{"formula": "CdCsH", "sg": "Cmcm", "xc": "DFT-HSE06", "computed band gap [eV]": 0.00}
{"formula": "Ir2O6Sr", "sg": "P-31m", "xc": "DFT-HSE06", "computed band gap [eV]": 1.35}
{"formula": "BaF9Mn2Tl3", "sg": "P-3m1", "xc": "DFT-HSE06", "computed band gap [eV]": 3.94}
{"formula": "Lu2S3", "sg": "R-3c", "xc": "DFT-HSE06", "computed band gap [eV]": 3.49, "expt.": "band gap = 3.2 eV"}
{"formula": "Cl6Cs2IrLi", "sg": "P-3m1", "xc": "DFT-HSE06", "computed band gap [eV]": 3.56}
{"formula": "NS2Y4", "sg": "R-3m", "xc": "DFT-HSE06", "computed band gap [eV]": 0.00}
{"formula": "AsNaTe2Zr2", "sg": "R-3m", "xc": "DFT-HSE06", "computed band gap [eV]": 0.00}
{"formula": "Ca3La3S8Y", "sg": "R-3m", "xc": "r2SCAN+rVV10", "computed band gap [eV]": 0.00}
{"formula": "ClO2PuSr", "sg": "P21/m", "xc": "DFT-HSE06", "computed band gap [eV]": 2.24}
{"formula": "RaBeSiO4", "sg": "Cm", "xc": "DFT-HSE06", "computed band gap [eV]": 5.79}
{"formula": "YAu3", "sg": "Pm-3n", "xc": "DFT-HSE06", "computed band gap [eV]": 0.00}
{"formula": "H3IrPu", "sg": "P-1", "xc": "DFT-HSE06", "computed band gap [eV]": 0.58}
{"formula": "Na4LiBiO5", "sg": "C2/m", "xc": "DFT-HSE06", "computed band gap [eV]": 2.48}
{"formula": "F4Na2Pd", "sg": "P21/c", "xc": "DFT-HSE06", "computed band gap [eV]": 3.64}
{"formula": "B3H12La", "sg": "Fm-3c", "xc": "DFT-HSE06", "computed band gap [eV]": 6.08}
{"formula": "BaBiRhSb", "sg": "P4/nmm", "xc": "r2SCAN+rVV10", "computed band gap [eV]": 0.00}